Calculated properties

* CsSc₂Zr₂N₅ (P2₁/m): r²SCAN magnetization M 0.0 Bohr magnetons per atom
* Sr₄Zr₂TiO₈Se₂(100) slab (Pc): r²SCAN γ_surf 0.2 J/m²
* Sn₃Se₄S (C2/m): r2SCAN+rVV10 ΔE_f -0.4 eV atom⁻¹
* ZrGa₃(100) slab (I4/mmm): r²SCAN γ_surf 1.4 J/m²
* P (P21/m): HSE06 calculated E_g 2.7 eV [observed: P (orthorhombic black phosphorus (A17), Cmce): band gap = 0.35 eV]
* Zr₃Au₂C₂(0001) slab (R-3m): RPBE (remark: on (0001), O next to Au, H to Au and Zr) RPBE dissociative adsorption energy of H₂O (adjacent fragments) 0.85 eV
* 1T-iron ditelluride (P-3m1): r2SCAN+rVV10 ΔE_f 0.0 eV atom⁻¹ [observed: FeTe2 (ε, Pnnm): formation enthalpy = -17.3 kcal/mol, or -0.25 eV/atom (298 K)]
* tin triphosphide (R-3m): r2SCAN+rVV10 mass density 4.21 g/cm^3, energy relative to competing phases 5 meV per atom, cohesive energy of the solid 3.57 eV atom⁻¹, electronic density of states at the Fermi level N(E_F) 0.22 per eV per atom [observed: density = 4.1 g/cm³ (273 K)]